Calculated properties

With r²SCAN+SOC, we obtain for a neutral lead vacancy defect (VPb) in Zr5Pb3Te (space group P63/mcm, No. 193) (36-atom supercell, referenced to the pure elements) (remark: doubtful: it includes the strain energy of another functional's geometry) a defect formation enthalpy ΔHf of 3.50 eV.
With MS1, we obtain for Mg7PdC4 (space group Immm, No. 71) (closely spaced dopants) a computed energy gap between occupied and unoccupied states of 0.000 eV.
With hybrid DFT (HSE06), we obtain for a (101)-oriented slab of AuCu8 (film thickness ~10 Å, {311}-oriented with respect to the parent cubic axes, Pd in place of the outermost Cu) a workfunction of 4.67 eV.
Calculations on strontium hexaboride (SrB6) (space group Pm-3m, No. 221) with hybrid DFT (HSE06) yield a computed band gap of 0.46 eV. In experiments on it, the band gap is 1.15 eV (cubic hexaboride, single crystal, ARPES).
Calculations on SrSnS2 (110) (space group Pmn21, No. 31) (film thickness 11.7 Å) with MS-B86bl yield an ionization potential (IP) of 2.94 eV.
Calculations on Mo3ReS4Se4 (space group Imm2, No. 44) with DFT (LDA) (remark: doubtful: the average over energy may be far from the value at the Fermi level itself, and can even change the other way) yield a DOS near EF (about ±0.4 eV) of 0.239 states/eV per atom.
With DFT-PBEsol, we obtain for a (101)-oriented slab of Ca2ScPd3 (ca. 10 Å thick, in the ordered crystal's own setting, outermost Ca sites occupied by La) a mean nearest-neighbor separation of 2.760 Å, a vertical distance between the top and bottom atoms of 8.566 Å and a nearest-neighbor distance between a substituted site and the rest of the film of 2.778 Å.
Calculations on Ru3Co3Ni2Al4 (100) (space group P2/m, No. 10) (film thickness 12.1 Å) with DFT (r2SCAN) yield a DOS near EF (about ±0.2 eV) of 0.755 states/eV per atom, a spin polarisation of the electronic states near the Fermi level of -15.01 % and a largest single-site spin moment (m_max) of 1.627 μB.
With PET-OMAD-S (machine-learned potential), we obtain for Ca3PClIBr (space group Pmmm, No. 47) a formation energy from the elements of -1.80 eV/atom.
Calculations on neutral antisite hafnium on the titanium sublattice (HfTi) (next to 8 Ge and 4 Ti) in HfTi3Ge4 (space group Pmmm, No. 47) (supercell size: 32 atoms) with DFT (r2SCAN) yield a DOS near EF (about ±0.4 eV) of 0.469 states/eV per atom.
Calculations on IrNi2 (001) (space group I4/mmm, No. 139) (film thickness 20.6 Å) with hybrid DFT (HSE06) yield a workfunction of 4.79 eV.
With rMS-RPBEl, we obtain for Y3Sc2 (11-20) (space group R-3m, No. 166) (film thickness 6.8 Å) a workfunction of 2.94 eV.
With DFT (r2SCAN), we obtain for W substituting for Ge in chalcopyrite CdGeAs2 (space group I-42d) (1 in 8) a total spin magnetic moment of the cell of 1.926 μB and a largest single-site spin moment (m_max) of 1.205 μB.
Calculations on Sr2ScBiO6 (010) (space group P21/c, No. 14) (film thickness 8.7 Å) with DFT (r2SCAN) yield a CBM depth below vacuum of 4.72 eV.
Calculations on YGa4Al (space group Pmma, No. 51) with HISS yield a DOS near EF (about ±0.4 eV) of 0.285 states/eV per atom.
Calculations on barium gallate (BaGa2O4) (space group Cc, No. 9) with DD-r²SCANH yield a computed widest DOS gap near the Fermi level EF of 6.320 eV and a computed energy gap between occupied and unoccupied states of 6.320 eV.